DFT results

Calculations on NbO2Cl (Pnma) with r²SCAN+D4 yield an ε(0) of 11.3.

Measurements on Ga2S3 (Cc) find a volume of 21.34 Å³/atom (294 K, diffraction). With r²SCAN+rVV10, we obtain for Ga2S3 (Imm2) an atomic volume of 21.4 Å3/atom.